Relaxed structures from a DFT study of Sc on Cd's site in CdS (P63mc)

They can include metastable forms and reference structures, such as a clean host or a free molecule. Learned potentials proposed many of the starting structures, and made any amorphous part.

A periodic cell (Cd23S24Sc, charge +1), relaxed in r2SCAN+rVV10:
48
Lattice="8.2872 0 -6.7361 -4.1436 7.1769 -6.7361 4.1436 7.1769 6.7361" pbc="T T T"
S 4.132 4.779 -7.575
S 2.067 8.374 -7.589
S 6.207 8.372 -7.587
Cd 2.064 5.982 -6.737
Cd 6.177 5.993 -6.739
Cd 4.138 9.567 -6.733
Cd 8.282 9.561 -6.735
Cd 6.211 13.118 -6.741
S 8.299 2.394 -4.297
S 4.149 2.399 -4.194
S -2.069 5.978 -4.194
S 2.072 5.993 -4.198
S 6.217 5.983 -4.213
S 0.007 9.574 -4.213
S 4.151 9.574 -4.204
S 8.291 9.565 -4.196
S 6.225 13.162 -4.214
Cd 6.207 1.186 -3.379
Cd 0.014 4.787 -3.398
Cd 4.144 4.798 -3.378
Cd 8.285 4.811 -3.377
Cd -2.036 8.363 -3.377
Cd 2.083 8.384 -3.371
Cd 6.217 8.374 -3.373
Cd 0.015 11.961 -3.376
Cd 4.156 11.963 -3.375
Cd 8.286 11.956 -3.374
S 8.28 4.78 -0.851
S 2.009 1.221 -0.807
S -0.007 4.718 -0.809
S 4.136 4.783 -0.843
S 2.062 8.362 -0.834
S 6.217 8.364 -0.835
S 10.404 8.401 -0.81
S -0.005 11.953 -0.84
S 4.138 11.966 -0.836
Sc -0.009 2.388 -0.021
Cd 4.163 2.406 -0.003
Cd 2.091 5.988 0.01
Cd 6.208 5.975 -0.001
Cd 4.14 9.566 -0.015
Cd 8.255 9.579 0.009
Cd 2.064 13.12 0.009
S 2.079 5.98 2.543
S 6.226 5.982 2.537
S 4.153 9.571 2.534
Cd 2.078 8.378 3.334
Cd 6.225 8.367 3.339

A periodic cell (Cd23S24Sc, charge -1), relaxed in r2SCAN+rVV10:
48
Lattice="8.2872 0 -6.7361 -4.1436 7.1769 -6.7361 4.1436 7.1769 6.7361" pbc="T T T"
Cd 4.252 4.901 -10.095
Cd 5.806 9.136 -10.032
S 2.13 8.454 -7.585
S 4.183 4.839 -7.528
S 6.199 8.31 -7.548
Cd 2.074 6.035 -6.773
Cd 8.194 9.625 -6.774
Cd 4.224 9.657 -6.694
Cd -2.101 6.035 -6.557
Cd 6.279 5.978 -6.606
Cd 6.314 13.309 -6.525
S 8.097 1.361 -5.057
S 4.172 2.415 -4.254
S 2.102 5.947 -4.212
S -0.051 9.571 -4.205
S 8.191 9.677 -4.229
S 6.458 5.82 -4.083
S -2.011 6.208 -4.058
S 4.132 9.439 -4.143
S 6.137 13.056 -4.008
Cd 6.216 1.196 -3.38
Cd -0.047 4.844 -3.399
Cd 4.24 4.83 -3.43
Cd 6.252 8.249 -3.377
Cd 1.986 8.337 -3.364
Cd 4.065 11.826 -3.324
Cd 8.513 4.306 -3.127
S 10.187 8.346 -1.099
S 2.169 1.196 -0.948
S 4.154 4.818 -0.882
S 0.008 4.655 -0.815
S 2.013 8.389 -0.812
S 6.156 8.401 -0.822
S -0.002 12.043 -0.801
S 4.097 12.007 -0.766
S 8.341 4.925 -0.571
Sc -0.068 2.183 -0.503
Cd 8.243 9.616 -0.051
Cd 4.199 2.456 0.02
Cd 2.073 5.968 -0.031
Cd 6.192 6.019 0.05
Cd 4.093 9.605 0.011
S 2.014 5.952 2.473
S 6.176 5.93 2.587
S 4.146 9.579 2.582
Cd 1.952 8.352 3.087
Cd 6.271 8.342 3.249
Cd 4.053 4.796 3.38

A periodic cell (Cd47S48Sc, charge +1), relaxed in r2SCAN+rVV10:
96
Lattice="0 0 13.4722 12.4308 7.1769 0 0 14.3539 0" pbc="T T T"
Cd 2.095 5.993 0.008
Cd 8.254 9.581 0.006
Cd 2.064 13.118 0.008
Cd 10.32 13.17 0.002
Cd 4.169 16.759 0
Cd 10.355 20.294 0.001
S 0.005 2.392 2.437
S 4.142 2.395 2.526
S 2.073 5.972 2.531
S 6.223 5.983 2.528
S 0.002 9.564 2.529
S 4.147 9.567 2.526
S 8.299 9.571 2.53
S 10.361 13.148 2.527
S 2.067 13.161 2.531
S 6.213 13.158 2.529
S 8.291 16.746 2.524
S 10.369 20.338 2.526
Cd 0 4.811 3.369
Cd 4.157 4.789 3.372
Cd 2.075 8.377 3.37
Cd 6.216 8.372 3.371
Cd 10.344 8.358 3.368
Cd 0.001 11.95 3.373
Cd 4.148 11.956 3.37
Cd 8.28 11.965 3.373
Cd 2.103 15.537 3.368
Cd 6.224 15.549 3.368
Cd 10.36 15.551 3.369
Cd 8.289 19.136 3.368
S 2.064 1.202 5.889
S 0.002 4.771 5.89
S 4.142 4.78 5.905
S 8.292 4.786 5.902
S 2.072 8.37 5.904
S 6.22 8.373 5.905
S 10.375 8.38 5.889
S 0.001 11.965 5.906
S 4.143 11.963 5.904
S 8.293 11.959 5.906
S 6.214 15.549 5.902
S 10.362 15.544 5.903
Cd 0.005 2.392 6.737
Cd 2.073 5.98 6.728
Cd 6.218 5.979 6.728
Cd 10.361 5.983 6.73
Cd 0.001 9.568 6.729
Cd 4.145 9.568 6.73
Cd 8.292 9.567 6.728
Cd 2.073 13.158 6.729
Cd 6.217 13.156 6.729
Cd 10.363 13.155 6.733
Cd 4.146 16.744 6.731
Cd 8.289 16.745 6.727
S 0.007 2.391 9.285
S 2.073 5.978 9.276
S 6.223 5.982 9.265
S 10.363 5.987 9.278
S 0.003 9.563 9.266
S 4.147 9.568 9.268
S 8.296 9.565 9.276
S 2.074 13.16 9.277
S 6.215 13.157 9.267
S 10.369 13.15 9.28
S 4.142 16.742 9.279
S 8.291 16.744 9.264
Cd 0.009 4.793 10.07
Cd 4.155 4.788 10.083
Cd 2.076 8.377 10.09
Cd 6.215 8.371 10.088
Cd 10.356 8.371 10.067
Cd 0.002 11.952 10.081
Cd 4.15 11.957 10.089
Cd 8.284 11.963 10.082
Cd 2.085 15.54 10.07
Cd 6.224 15.547 10.086
Cd 10.361 15.551 10.085
Cd 8.288 19.134 10.084
S 4.13 4.777 12.623
S 8.286 4.792 12.627
S 2.059 8.36 12.63
S 6.223 8.368 12.629
S 4.132 11.968 12.63
S 8.286 11.953 12.622
S 6.2 15.542 12.628
S 10.36 15.535 12.627
S 12.427 19.14 12.622
S 2.015 1.22 12.662
S 10.408 8.399 12.66
S 12.426 11.897 12.663
Sc 12.427 9.564 13.446
Cd 6.21 5.977 13.468
Cd 4.138 9.565 13.463
Cd 6.209 13.152 13.469
Cd 8.282 16.742 13.461
Cd 12.425 16.74 13.469

A periodic cell (Cd23S24Sc, charge +1), relaxed in HSE06:
48
Lattice="8.2872 0 -6.7361 -4.1436 7.1769 -6.7361 4.1436 7.1769 6.7361" pbc="T T T"
S 4.132 4.779 -7.575
S 2.067 8.374 -7.589
S 6.207 8.372 -7.587
Cd 2.064 5.982 -6.737
Cd 6.177 5.993 -6.739
Cd 4.138 9.567 -6.733
Cd 8.282 9.561 -6.735
Cd 6.211 13.118 -6.741
S 8.299 2.394 -4.297
S 4.149 2.399 -4.194
S -2.069 5.978 -4.194
S 2.072 5.993 -4.198
S 6.217 5.983 -4.213
S 0.007 9.574 -4.213
S 4.151 9.574 -4.204
S 8.291 9.565 -4.196
S 6.225 13.162 -4.214
Cd 6.207 1.186 -3.379
Cd 0.014 4.787 -3.398
Cd 4.144 4.798 -3.378
Cd 8.285 4.811 -3.377
Cd -2.036 8.363 -3.377
Cd 2.083 8.384 -3.371
Cd 6.217 8.374 -3.373
Cd 0.015 11.961 -3.376
Cd 4.156 11.963 -3.375
Cd 8.286 11.956 -3.374
S 8.28 4.78 -0.851
S 2.009 1.221 -0.807
S -0.007 4.718 -0.809
S 4.136 4.783 -0.843
S 2.062 8.362 -0.834
S 6.217 8.364 -0.835
S 10.404 8.401 -0.81
S -0.005 11.953 -0.84
S 4.138 11.966 -0.836
Sc -0.009 2.388 -0.021
Cd 4.163 2.406 -0.003
Cd 2.091 5.988 0.01
Cd 6.208 5.975 -0.001
Cd 4.14 9.566 -0.015
Cd 8.255 9.579 0.009
Cd 2.064 13.12 0.009
S 2.079 5.98 2.543
S 6.226 5.982 2.537
S 4.153 9.571 2.534
Cd 2.078 8.378 3.334
Cd 6.225 8.367 3.339

A periodic cell (Cd23S24Sc, net moment 1 μB), relaxed in HSE06:
48
Lattice="8.2872 0 -6.7361 -4.1436 7.1769 -6.7361 4.1436 7.1769 6.7361" pbc="T T T"
S 4.112 4.766 -7.581
S 2.045 8.351 -7.604
S 6.182 8.371 -7.6
Cd 6.154 5.991 -6.754
Cd 6.183 13.105 -6.751
Cd 2.043 5.963 -6.734
Cd 8.258 9.546 -6.734
Cd 4.106 9.556 -6.745
S 8.293 2.396 -4.324
S 4.145 2.403 -4.2
S -2.071 5.974 -4.196
S 2.071 5.993 -4.199
S 6.215 5.99 -4.229
S 0.005 9.578 -4.22
S 4.143 9.576 -4.215
S 8.289 9.562 -4.198
S 6.22 13.158 -4.225
Cd 6.207 1.184 -3.396
Cd 0.015 4.786 -3.394
Cd 4.15 4.806 -3.379
Cd 8.276 4.808 -3.394
Cd -2.04 8.376 -3.386
Cd 2.08 8.388 -3.37
Cd 6.206 8.38 -3.377
Cd 0.02 11.963 -3.373
Cd 4.158 11.962 -3.369
Cd 8.282 11.956 -3.379
S 8.256 4.769 -0.872
S 1.994 1.204 -0.811
S -0.026 4.71 -0.81
S 4.114 4.766 -0.846
S 2.036 8.344 -0.833
S 6.191 8.345 -0.842
S 10.384 8.392 -0.808
S -0.023 11.941 -0.839
S 4.121 11.942 -0.835
Sc -0.021 2.378 -0.045
Cd 4.147 2.385 -0.013
Cd 2.074 5.971 0.017
Cd 6.189 5.956 -0.001
Cd 4.115 9.541 -0.01
Cd 8.224 9.565 0.005
Cd 2.049 13.102 0.01
S 2.076 5.978 2.549
S 6.229 5.981 2.536
S 4.15 9.567 2.539
Cd 2.074 8.376 3.342
Cd 6.228 8.367 3.339

A periodic cell (Cd23S24Sc, charge -1), relaxed in HSE06:
48
Lattice="8.2872 0 -6.7361 -4.1436 7.1769 -6.7361 4.1436 7.1769 6.7361" pbc="T T T"
Cd 4.236 4.899 -10.089
Cd 5.821 9.13 -10.028
S 2.119 8.445 -7.597
S 4.173 4.832 -7.525
S 6.196 8.314 -7.524
Cd 2.07 6.033 -6.775
Cd 8.194 9.624 -6.769
Cd 4.211 9.645 -6.684
Cd -2.107 6.039 -6.57
Cd 6.272 5.965 -6.616
Cd 6.298 13.293 -6.539
S 8.097 1.362 -5.056
S 4.174 2.41 -4.262
S 2.103 5.959 -4.213
S -0.034 9.591 -4.206
S 8.209 9.672 -4.226
S 6.439 5.838 -4.094
S -2.024 6.17 -4.077
S 4.13 9.464 -4.134
S 6.141 13.068 -4.028
Cd 6.217 1.191 -3.391
Cd -0.04 4.845 -3.406
Cd 4.233 4.821 -3.425
Cd 1.99 8.346 -3.36
Cd 6.253 8.268 -3.371
Cd 4.075 11.847 -3.318
Cd 8.531 4.344 -3.13
S 10.196 8.348 -1.085
S 2.153 1.199 -0.955
S 4.15 4.813 -0.877
S 0.001 4.641 -0.822
S 2.01 8.383 -0.806
S 6.158 8.396 -0.811
S -0.005 12.04 -0.796
S 4.095 12.002 -0.761
S 8.332 4.904 -0.555
Sc -0.071 2.176 -0.479
Cd 8.244 9.611 -0.055
Cd 4.192 2.449 0.017
Cd 2.068 5.957 -0.034
Cd 6.194 6.005 0.047
Cd 4.093 9.601 0.01
S 2.042 5.977 2.463
S 6.183 5.935 2.58
S 4.15 9.579 2.581
Cd 1.963 8.359 3.101
Cd 6.279 8.342 3.243
Cd 4.066 4.808 3.384

A periodic cell (Cd23S24Sc, charge +1), relaxed in DD-RSH-CAM with forces of up to 0.10 eV/Å left:
48
Lattice="8.2872 0 -6.7361 -4.1436 7.1769 -6.7361 4.1436 7.1769 6.7361" pbc="T T T"
S 4.132 4.779 -7.575
S 2.067 8.374 -7.589
S 6.207 8.372 -7.587
Cd 2.064 5.982 -6.737
Cd 6.177 5.993 -6.739
Cd 4.138 9.567 -6.733
Cd 8.282 9.561 -6.735
Cd 6.211 13.118 -6.741
S 8.299 2.394 -4.297
S 4.149 2.399 -4.194
S -2.069 5.978 -4.194
S 2.072 5.993 -4.198
S 6.217 5.983 -4.213
S 0.007 9.574 -4.213
S 4.151 9.574 -4.204
S 8.291 9.565 -4.196
S 6.225 13.162 -4.214
Cd 6.207 1.186 -3.379
Cd 0.014 4.787 -3.398
Cd 4.144 4.798 -3.378
Cd 8.285 4.811 -3.377
Cd -2.036 8.363 -3.377
Cd 2.083 8.384 -3.371
Cd 6.217 8.374 -3.373
Cd 0.015 11.961 -3.376
Cd 4.156 11.963 -3.375
Cd 8.286 11.956 -3.374
S 8.28 4.78 -0.851
S 2.009 1.221 -0.807
S -0.007 4.718 -0.809
S 4.136 4.783 -0.843
S 2.062 8.362 -0.834
S 6.217 8.364 -0.835
S 10.404 8.401 -0.81
S -0.005 11.953 -0.84
S 4.138 11.966 -0.836
Sc -0.009 2.388 -0.021
Cd 4.163 2.406 -0.003
Cd 2.091 5.988 0.01
Cd 6.208 5.975 -0.001
Cd 4.14 9.566 -0.015
Cd 8.255 9.579 0.009
Cd 2.064 13.12 0.009
S 2.079 5.98 2.543
S 6.226 5.982 2.537
S 4.153 9.571 2.534
Cd 2.078 8.378 3.334
Cd 6.225 8.367 3.339

A periodic cell (Cd23S24Sc, net moment 1 μB), relaxed in DD-RSH-CAM:
48
Lattice="8.2872 0 -6.7361 -4.1436 7.1769 -6.7361 4.1436 7.1769 6.7361" pbc="T T T"
S 4.116 4.765 -7.581
S 2.047 8.357 -7.602
S 6.186 8.366 -7.604
Cd 6.156 5.989 -6.755
Cd 6.185 13.106 -6.752
Cd 2.047 5.968 -6.738
Cd 8.258 9.549 -6.736
Cd 4.112 9.555 -6.743
S 8.285 2.388 -4.34
S 4.146 2.402 -4.197
S -2.072 5.983 -4.192
S 2.067 5.992 -4.2
S 6.212 5.984 -4.229
S 0.004 9.574 -4.221
S 4.142 9.574 -4.213
S 8.287 9.562 -4.196
S 6.221 13.156 -4.226
Cd 6.203 1.18 -3.394
Cd 0.009 4.787 -3.401
Cd 4.143 4.803 -3.379
Cd 8.277 4.803 -3.397
Cd -2.047 8.375 -3.392
Cd 2.077 8.385 -3.369
Cd 6.206 8.376 -3.377
Cd 0.018 11.959 -3.373
Cd 4.156 11.96 -3.37
Cd 8.283 11.957 -3.38
S 8.258 4.766 -0.87
S 1.984 1.21 -0.807
S -0.027 4.697 -0.811
S 4.114 4.767 -0.844
S 2.037 8.344 -0.831
S 6.196 8.348 -0.839
S 10.401 8.4 -0.8
S -0.022 11.945 -0.838
S 4.121 11.949 -0.833
Sc -0.017 2.38 -0.048
Cd 4.148 2.387 -0.012
Cd 2.073 5.972 0.017
Cd 6.19 5.957 -0.001
Cd 4.117 9.546 -0.011
Cd 8.23 9.567 0.007
Cd 2.049 13.104 0.013
S 2.078 5.979 2.549
S 6.227 5.982 2.538
S 4.149 9.567 2.541
Cd 2.072 8.377 3.343
Cd 6.225 8.368 3.337

A periodic cell (Cd23S24Sc, charge -1), relaxed in DD-RSH-CAM with forces of up to 0.13 eV/Å left:
48
Lattice="8.2872 0 -6.7361 -4.1436 7.1769 -6.7361 4.1436 7.1769 6.7361" pbc="T T T"
Cd 4.236 4.903 -10.087
Cd 5.826 9.109 -10.03
S 2.118 8.447 -7.594
S 4.174 4.832 -7.524
S 6.198 8.307 -7.522
Cd 2.069 6.034 -6.778
Cd 8.193 9.625 -6.771
Cd 4.214 9.647 -6.687
Cd -2.111 6.049 -6.568
Cd 6.275 5.958 -6.617
Cd 6.303 13.303 -6.533
S 8.103 1.35 -5.06
S 4.178 2.41 -4.264
S 2.105 5.958 -4.214
S -0.034 9.587 -4.207
S 8.206 9.678 -4.227
S 6.44 5.838 -4.093
S -2.021 6.174 -4.073
S 4.129 9.46 -4.136
S 6.138 13.069 -4.021
Cd 6.221 1.193 -3.391
Cd -0.037 4.848 -3.407
Cd 4.234 4.82 -3.426
Cd 1.989 8.344 -3.358
Cd 6.254 8.27 -3.371
Cd 4.073 11.845 -3.317
Cd 8.524 4.348 -3.128
S 10.208 8.356 -1.094
S 2.142 1.208 -0.961
S 4.149 4.812 -0.879
S 0.001 4.628 -0.824
S 2.01 8.382 -0.802
S 6.158 8.398 -0.81
S -0.005 12.043 -0.794
S 4.089 12.005 -0.757
S 8.338 4.912 -0.552
Sc -0.071 2.178 -0.478
Cd 8.249 9.609 -0.058
Cd 4.187 2.448 0.015
Cd 2.065 5.953 -0.036
Cd 6.194 6.005 0.046
Cd 4.092 9.602 0.015
S 2.035 5.973 2.461
S 6.18 5.933 2.58
S 4.149 9.579 2.59
Cd 1.96 8.359 3.092
Cd 6.281 8.341 3.237
Cd 4.063 4.806 3.385
